According to DFT (LDA), cubic V3Ge (vanadium germanide) (Pm-3n, no. 223) (lattice parameters set to V3Sn values) has a calculated band gap E_g of 0.00 eV. In experiments on unstrained V3Ge (A15, Pm-3n), the band gap is 0 eV (a metal, no gap). At the HSE06@PBE level, SnCdTe2 (P-4m2) shows a calculated band gap E_g of 0.56 eV. At the DFT-HSE06 level, trigonal Pb2HgTe3 (lead mercury telluride) (P-3m1, no. 164) shows a calculated band gap E_g of 0.00 eV. According to PBE0@PBE, rhombohedral AlBNP (R3m, no. 160) (+4.5% [1-100]/[0001] shear strain) has a calculated band gap E_g of 1.89 eV. According to PBE+SOC, Cd3SnSe4 (P4/mmm) has a calculated band gap E_g of 0.00 eV. According to r²SCAN0, trigonal GaBaGeH (P3m1, no. 156) (remark: doubtful) has a calculated band gap E_g of 1.59 eV. According to DFT (LDA), CuInTe2 (I-42d) (remark: doubtful: the gap is so narrow that the bands may be crossed or inverted) has a calculated band gap E_g of 0.03 eV. Experiment gives it a band gap of 0.95 eV (chalcopyrite, 298 K). At the DFT-r2SCAN level, tetragonal ordered Ta0.5Nb0.5C (P4/nmm, no. 129) (superlattice period 2 + 2) shows a calculated band gap E_g of 0.00 eV. At the DFT-HSE06 level, antifluorite Rb2S (Fm-3m) (at 2 GPa) shows a calculated band gap E_g of 3.25 eV. At the HSE06@PBE level, trigonal ordered AlP0.5As0.5 (P3m1, no. 156) shows a calculated band gap E_g of 2.39 eV. At the SCAN level, hexagonal NaInO2 (sodium indate) (P6_3/mmc, no. 194) (lattice parameters set to CuInO2 values) shows a calculated band gap E_g of 1.42 eV. In the lab, unstrained NaInO2 (R-3m) shows a band gap of 3.85 eV (powder, diffuse reflectance). At the DFT-r2SCAN level, KAsF6 (R-3m) shows a calculated band gap E_g of 5.89 eV. According to DFT-PBEsol, trigonal ordered ZnS0.5Se0.5 (P3m1, no. 156) (-1% (0001) biaxial strain) has a calculated band gap E_g of 1.46 eV. At the MS2 level, tetragonal NbAs (niobium arsenide) (I4_1md, no. 109) (at a pressure of 5 GPa) shows a calculated band gap E_g of 0.00 eV. Measurements on NbAs (I41md) at ambient pressure find a band gap of 0 eV (metallic, no gap). According to GLLB-SC, wurtzite zinc sulfide (uniaxially strained by +1.6% along [0001]) has a calculated band gap E_g of 3.71 eV. In the lab, unstrained ZnS (2H, P63mc) shows a band gap of 3.91 eV (2 K, gap at Gamma). According to HSE06@PBE, rhombohedral RbO3Br (R3m, no. 160) (+0.5% (0001) biaxial strain) has a calculated band gap E_g of 5.29 eV. According to HSE06@PBE, cubic ordered Cs0.75K0.25I (Pm-3m, no. 221) has a calculated band gap E_g of 4.77 eV. According to WC, alpha-titanium (P6_3/mmc, no. 194) (+0.8% (0001) biaxial strain) has a calculated band gap E_g of 0.00 eV. Measurements on unstrained Ti (P63/mmc) find a band gap of 0 eV (a metal, no gap). According to HSE06@PBE, orthorhombic ordered In0.5Al0.5N (Pmc2_1, no. 26) has a calculated band gap E_g of 2.49 eV. As measured, In0.5Al0.5N (alloy, wurtzite, P63mc) has an optical gap of 2.56 eV (film, sputtered on sapphire, degenerate n-type 10^20-10^21 cm-3, Burstein-Moss shifted). At the r²SCAN+rVV10 level, trigonal Ba-Mg-Bi compound BaMg2Bi2 (P-3m1, no. 164) shows a calculated band gap E_g of 1.02 eV. At the DFT-HSE06 level, cubic Mg2Si (magnesium silicide) (Fm-3m, no. 225) (+0.5% (110) biaxial strain) shows a calculated band gap E_g of 0.56 eV. In the lab, unstrained Mg2Si (antifluorite, Fm-3m) shows a band gap of 0.78 eV. According to DFT-PBEsol, Pt3In (Pm-3m) (on the lattice of Ag3In) has a calculated band gap E_g of 0.00 eV. Experimentally, unstrained Pt3In (Cu3Au type, Pm-3m) has a band gap of 0 eV (a metal, no gap). At the DFT-HSE06 level, tetragonal NaZnAs (sodium zinc arsenide) (P4/nmm, no. 129) (lattice parameters set to NaFeAs values) shows a calculated band gap E_g of 1.59 eV. At the PBE+D3(BJ) level, Ba2SeS (P4/mmm) shows a calculated band gap E_g of 2.05 eV.